Compound; Space group; Case; Method; Remark; Result; experiment
Co2 Pd1; No. 164; biaxially strained by -3% in the (0001) plane; PBEsol; -; "DOS near EF (about ±0.2 eV) 0.773 states/eV per atom; average Fermi velocity 4.160 10⁵ m/s; spin polarization near the Fermi level -54.35 %; maximum spin magnetic moment on a single atom 1.713 μ_B; elastic strain energy 34.20 meV/atom; half-trace of the in-plane stress tensor (compression negative) -16.35 GPa"; -
Ge1 Si1; No. 51; biaxially strained by +1% in the (010) plane; LDA; without LO-TO splitting; top zone-centre optical mode 478 cm^-1; Si0.5Ge0.5 (diamond-type random alloy, Fd-3m): highest zone-centre phonon 490 cm⁻¹ (film, 300 K, Raman scattering)